DFT results

HSE06@PBE gives TeMoO6 (P4mm) a calculated smallest direct gap of 3.050 eV. r2SCAN gives olivine LMP ([001] axis strained uniaxially by -3%) (remark: not the ground state) a largest spin moment on one atom of 4.571 μB. Measurements on unstrained LiMnPO4 (Pnma) find an ordered moment of 4.29 μB (for Mn). SevenNet-0 (machine-learned potential) predicts that CoPt2PdSi4 (Pm) has a bulk modulus of 156 GPa. PBEsol predicts that ordered Sn0.5Ge0.25Si0.25O2 (I-4) (biaxially strained by +0.8% in the (110) plane) has a mean electron effective mass of 0.20 m_e. optB88-vdW gives ordered Hf0.25Zr0.75S2 (R-3m) (P = 7.5 GPa) a calculated band gap of 0.00 eV. MS2 predicts that lithium indate (LiInO2) (R-3m) (remark: doubtful) has a hole mass (harmonic mean over directions) of 1.163 m_e. r2SCAN gives ordered YSc0.5In0.5N2 (Cm) ((001) in-plane biaxial strain of +2%, no out-of-plane cell relaxation) (remark: without LO-TO splitting) a highest zone-center phonon frequency of 577 cm-1. MACE-MPA-0 (machine-learned potential) predicts that tantalum mononitride (TaN) (P-62m) has a volume of 11.2 Å³/atom. When TaN (P-62m) is measured, the volume is 11.34 Å³/atom (diffraction). r2SCAN predicts that bct Sn (I4/mmm) (-2.4% uniaxial strain along [100]) (remark: doubtful) has an energy relative to the unstrained cell of 1.499 meV/atom. EAM (force field) gives Co10Pd5Ni (Pm) a lowest optical phonon at the zone centre (negative if imaginary) of 73.16 cm⁻¹. PBEsol gives ZrNb2RuSi4 (Pm) a mean distance from the Ru site to its 7 nearest neighbours of 2.525 Å. PBE gives Co2Ag2In3Al3 (Pm) (-4.5% biaxial strain in the (001) plane) a density of states within about 0.2 eV of the Fermi level of 0.399 states/eV per atom.